Compound & Symmetry & System & Method & Remark & Result & measured \\
\hline
PtNa$_2$ & P6$_3$/mmc & +1.5% biaxial strain in the (10-10) plane & LAK & - & E$_{strain}$ 0.968 meV atom⁻¹; mean in-plane stress (negative in compression) 0.979 GPa & - \\
AsMn2SbO6 & R3m & - & LDA+U & - & near-Fermi-level density of states (DOS, window half-width ≈ 0.2 eV) 0.132 states/eV per atom; spin polarization near the Fermi level 100 %; largest on-site spin moment 3.951 μ_B & - \\
Cd$_2$PbS$_2$Se & P3m1 & - & DFT-LDA & - & formation energy per atom -0.52 eV/atom & - \\
WZrN$_2$ & P-6m2 & at 7.5 GPa & DFT-LDA & - & near-Fermi-level density of states (DOS, window half-width ≈ 0.2 eV) 0.257 states/eV per atom & - \\
Sn$_2$CSi$_5$ & Cm & - & HSEsol & - & calculated band gap E$_g$ 0.00 eV & - \\
Ni2AuSn & Cmcm & -1.2% biaxial strain in the (001) plane & vdW-DF-C09 & - & near-Fermi-level density of states (DOS, window half-width ≈ 0.2 eV) 0.533 states/eV per atom & - \\
ReSSe & R3m & - & DFT-LDA & doubtful: it includes the strain energy of another functional's geometry & formation energy per atom -0.31 eV/atom & - \\
CrNbSe4 & Cmmm & - & r2SCAN meta-GGA & - & magnetic moment per atom 0.47 μB per atom & - \\
TiHf$_2$Se$_3$Te$_3$ & - & 2D sheet & r2SCAN meta-GGA & - & near-Fermi-level density of states (DOS, window half-width ≈ 0.2 eV) 0.182 states/eV per atom & - \\
TaNbW2Mo2 & Amm2 & -1.6% biaxial strain in the (100) plane & MACE-MPA-0 (machine-learned potential) & - & E$_{strain}$ 15.51 meV atom⁻¹; mean in-plane stress (negative in compression) -9.519 GPa & - \\
CaLiAgS$_2$ & I-4m2 & - & DFT (PBEsol) & - & D$_{calc}$ 3.394 g/cm3; average nearest-neighbour interatomic distance 2.727 Å; a 4.152 Å; c-axis lattice parameter 12.43 Å; mean Ca-site bond distance (CN = 4) 2.575 Å & - \\
WZ gallium arsenide & - & +3.6% uniaxial strain along [0001] & GW (G0W0@PBE) & - & calculated minimum direct band gap 0.547 eV & unstrained GaAs (F-43m): band gap 1.42 eV (298 K, direct) \\
TiWO$_4$ & Cmmm & +3% uniaxial strain along [100] & PET-OMAD-S (machine-learned potential) & - & E$_{strain}$ 14.51 meV atom⁻¹; stress along the uniaxial loading direction (positive for tension) 14.27 GPa & - \\
Li$_3$InH$_8$N$_4$ & I-4 & - & HSE06@PBE & - & calculated band gap E$_g$ 2.08 eV & - \\
VBiPb$_2$O$_6$ & Pmm2 & - & DFT (PBEsol) & - & volume per atom 16.0 Å3/atom & VBiPb2O6 (Pc): volume 16.36 Å³/atom (diffraction) \\
RuTiPb$_2$O$_6$ & P4/mmm & - & PET-OMat-S (machine-learned potential) & without LO-TO splitting & highest Γ-point phonon frequency 635 cm-1 & - \\
SnGeSi2O8 & Immm & -2% uniaxial strain along [100] & LAK & - & hole eff. mass (directional harmonic avg.) 1.386 m_0; E$_{strain}$ 5.941 meV atom⁻¹; stress along the uniaxial loading direction (positive for tension) -9.883 GPa & - \\
CaCu5-type Ni$_5$Y & - & - & DFT (PBEsol) & - & a 4.809 Å; c-axis lattice parameter 3.898 Å; D$_{calc}$ 8.134 g/cm3; average nearest-neighbour interatomic distance 2.457 Å; minimum first-shell coordination distance d$_{min}$ of Y 2.776 Å; maximum first-shell bond length around yttrium 3.095 Å & a = 4.867, c = 3.973 Å (D2d), density 7.76 g/cm³ (CaCu5 type, X-ray density from lattice constants) \\
CaF2-type platinum dialuminide & - & - & r2SCAN meta-GGA & - & volume per atom 17.2 Å3/atom & volume 17.20 Å³/atom (diffraction) \\
Sb$_2$O$_5$ (antimony pentoxide) & P2$_1$/c & - & DFT (PBEsol) & doubtful: this method may have relaxed the cell to another structure than the given one & hole eff. mass (directional harmonic avg.) 0.857 m_0 & - \\
ZnCuO$_2$ & P3m1 & - & DFT (PBE) & - & volume per atom 12.1 Å3/atom & - \\
Ni$_3$CoSi$_8$ & Pmmm & -2% biaxial strain in the (001) plane & PET-OMAD-S (machine-learned potential) & - & E$_{strain}$ 9.576 meV atom⁻¹; mean in-plane stress (negative in compression) -6.067 GPa & - \\
Ta$_2$SnMgO$_8$ & Amm2 & -0.5% biaxial strain in the (010) plane & DFT (PBE) & - & volume per atom 14.0 Å3/atom & - \\
ordered Sn$_{0.5}$Ge$_{0.5}$Si$_2$N$_4$ & Pm & -2.4% uniaxial strain along [100] & GFN1-xTB (tight binding) & - & electron effective mass 1.56 m_0 & - \\